Computed values

- HgTl₂CaF₆ (P1, no. 1): LDA computed width of the largest electronic gap close to E_F 3.219 eV, computed E_gap (HOMO-LUMO) 3.219 eV
- ordered Cd₀.₄Zn₀.₆Se (I-4m2, no. 119), copper-on-zinc substitution (Cu_Zn) (site 1 of 2), 1 out of 9: HSE06 computed width of the largest electronic gap close to E_F 1.565 eV, computed E_gap (HOMO-LUMO) 0.000 eV
- CsB₂TaO₆ (Pmn2₁, no. 31), sulfur-on-oxygen substitution (S_O) (site 1 of 4), 1 out of 24: SCAN0 computed width of the largest electronic gap close to E_F 4.825 eV, computed E_gap (HOMO-LUMO) 4.825 eV
- dimagnesium silicate (Mg₂SiO₄) (Cmc2₁, no. 36), sodium-on-silicon substitution (Na_Si), 1 out of 6: MVS computed width of the largest electronic gap close to E_F 4.950 eV, computed E_gap (HOMO-LUMO) 0.000 eV [experiment: undoped Mg2SiO4 (forsterite, Pnma): optical gap 7.5 eV (single crystal, onset of absorption, possibly excitonic, band gap may be higher, optical transmission)]
- magnesium orthovanadate (Mg₃V₂O₈) (Cmce, no. 64), arsenic-on-magnesium substitution (As_Mg) (site 1 of 2), 1 out of 6: r2SCAN computed width of the largest electronic gap close to E_F 2.128 eV, computed E_gap (HOMO-LUMO) 0.000 eV [experiment: undoped Mg3V2O8 (Cmce): optical gap 3.85 eV (fundamental absorption boundary, optical absorption)]
- bismuth tetratitanate (Bi₂Ti₄O₁₁) (C2/m, no. 12), arsenic-on-bismuth substitution (As_Bi), 1 out of 6: HSE06 computed width of the largest electronic gap close to E_F 3.590 eV, computed E_gap (HOMO-LUMO) 3.590 eV [experiment: undoped Bi2Ti4O11 (monoclinic, C2/c): optical gap 3.24 eV (powder, UV-Vis diffuse reflectance)]
- VMgSiO₅ (Cc, no. 9), neutral silicon-on-vanadium antisite defect (Si_V), simulation box of 32 atoms: r²SCANh (remark: doubtful) computed width of the largest electronic gap close to E_F 2.238 eV
- ordered W₀.₈Mo₀.₂S₂ (R3m, no. 160), neutral sulfur vacancy defect (Vac_S) (site 8 of 10), simulation box of 45 atoms: r²SCAN+D3(BJ) computed width of the largest electronic gap close to E_F 0.537 eV, computed E_gap (HOMO-LUMO) 0.537 eV
- AgP₂BiS₆ (P-1, no. 2): r2SCAN computed width of the largest electronic gap close to E_F 1.430 eV, computed E_gap (HOMO-LUMO) 1.430 eV [experiment: band gap 1.7 eV (powder, 295 K, diffuse reflectance)]
- stishovite (silicon(IV) oxide), chromium-on-silicon substitution (Cr_Si), 1 out of 16: PBEsol (remark: doubtful) computed width of the largest electronic gap close to E_F 1.010 eV [experiment: undoped SiO2 (P42/mnm): optical gap 8.75 eV (single crystal, 290 K, optical absorption threshold)]
- CaFeTeO6 (P312): HSE06 (remark: doubtful: the run may have ended in a false, metastable or unconverged electronic or spin state) computed width of the largest electronic gap close to E_F 2.546 eV, computed E_gap (HOMO-LUMO) 2.546 eV, largest local magnetic moment (spin contribution) 2.016 μ_B
- Bi₂Sb₄Se₄Te₅ (P1, no. 1): HSE06+D3(BJ) computed width of the largest electronic gap close to E_F 0.356 eV, computed E_gap (HOMO-LUMO) 0.356 eV
- Cd4ZnS4Se (Imm2): HSE12s computed width of the largest electronic gap close to E_F 2.074 eV, computed E_gap (HOMO-LUMO) 2.074 eV
- MnRbFrF₆ (F-43m, no. 216): r²SCAN+rVV10 computed width of the largest electronic gap close to E_F 3.618 eV, computed E_gap (HOMO-LUMO) 3.618 eV
- AuNaS₂O₈ (P2₁/c, no. 14), neutral sulfur interstitial (Sᵢ), simulation box of 48 atoms: PBEsol computed width of the largest electronic gap close to E_F 2.019 eV, computed E_gap (HOMO-LUMO) 0.849 eV
- Al₂YInN₄ (P3m1, no. 156), neutral yttrium-on-indium antisite defect (Y_In), biaxial ε_∥ = +3%, (0001) plane in the ordered lattice's basis, cell size 32 atoms: OFR2 computed width of the largest electronic gap close to E_F 1.617 eV, computed E_gap (HOMO-LUMO) 1.617 eV
- Rh2O3(II)-type aluminum(III) oxide, nickel-on-aluminum substitution (Ni_Al), 1 out of 16: HSE06 computed width of the largest electronic gap close to E_F 2.607 eV, computed E_gap (HOMO-LUMO) 2.592 eV, total magnetization of the cell 1 μ_B, largest local magnetic moment (spin contribution) 0.880 μ_B [experiment: undoped Al2O3 (R-3c): band gap 9.0 eV]
- barium triselenide (BaSe₃) (Cmcm, no. 63), iodine-on-selenium substitution (I_Se) (5-fold site), 1 out of 24: HSE06 computed width of the largest electronic gap close to E_F 1.053 eV, computed E_gap (HOMO-LUMO) 0.000 eV [experiment: undoped BaSe3 (P-421m): band gap 1.6 eV (powder, optical absorption edge)]
- Hg₃Cd₄S₆Se (R3m, no. 160), neutral mercury vacancy defect (Vac_Hg) (next to 1 S and 3 Se), simulation box of 42 atoms: BEEF-vdW computed width of the largest electronic gap close to E_F 0.215 eV, computed E_gap (HOMO-LUMO) 0.000 eV
- Hg2Zn5S4Se3 (Cm), neutral S vacancy (site 2 of 4), 42-atom cell: r2SCAN computed width of the largest electronic gap close to E_F 0.364 eV, computed E_gap (HOMO-LUMO) 0.364 eV
- Sn₃Pb₄Te₇ (P-1, no. 2), neutral oxygen interstitial (Oᵢ), simulation box of 28 atoms: HSE06 computed width of the largest electronic gap close to E_F 0.627 eV, computed E_gap (HOMO-LUMO) 0.000 eV
- GaAl2P3 (P31m), Ge substituting for Ga, 1 in 6: HSE06 computed width of the largest electronic gap close to E_F 1.720 eV, computed E_gap (HOMO-LUMO) 0.000 eV
- Ga₃Sc₂YN₆ (C2/m, no. 12): vdW-DF3-opt1 computed width of the largest electronic gap close to E_F 1.463 eV, computed E_gap (HOMO-LUMO) 1.463 eV
- caesium uranyl chloride (Cs₂UO₂Cl₄) (C2/m, no. 12), neutral oxygen vacancy defect (Vac_O), simulation box of 36 atoms: DSH (remark: doubtful) computed width of the largest electronic gap close to E_F 4.877 eV
- MoWSe₃Te (Pmm2, no. 25), phosphorus-on-selenium substitution (P_Se) (site 2 of 3), 1 out of 12: HSE06+D3(BJ) computed width of the largest electronic gap close to E_F 0.602 eV, computed E_gap (HOMO-LUMO) 0.000 eV
- ReOCl4 (I4), P substituting for O, 1 in 5: rVV10 computed width of the largest electronic gap close to E_F 0.448 eV, computed E_gap (HOMO-LUMO) 0.448 eV
- SnPt2S2Se4 (C2/m): HSE06 computed width of the largest electronic gap close to E_F 1.044 eV, computed E_gap (HOMO-LUMO) 1.044 eV
- PbTi₂Ba₃O₉ (P-3m1, no. 164): SOGGA computed width of the largest electronic gap close to E_F 1.983 eV, computed E_gap (HOMO-LUMO) 1.983 eV
- Al₃GaIn₂N₆ (R3, no. 146): HSE06 computed width of the largest electronic gap close to E_F 2.778 eV, computed E_gap (HOMO-LUMO) 2.778 eV
- Ag4Zn2Sn2S2Te5I (P1), close pair: r²SCAN+D3(BJ) computed width of the largest electronic gap close to E_F 0.239 eV, computed E_gap (HOMO-LUMO) 0.239 eV
- AgCNS (Pnnm, no. 58), selenium-on-nitrogen substitution (Se_N), 1 out of 8: vdW-DF-cx (remark: doubtful) computed width of the largest electronic gap close to E_F 0.956 eV [experiment: AgCNS (C2/c): band gap 3.4 eV (powder, nanostructure, diffuse reflectance)]
- KSb (P2₁/c, no. 14), strontium-on-potassium substitution (Sr_K) (next to 2 K and 7 Sb), 1 out of 16: PBEsol computed width of the largest electronic gap close to E_F 0.605 eV, computed E_gap (HOMO-LUMO) 0.000 eV [experiment: undoped KSb (P21/c): band gap 0.9 eV]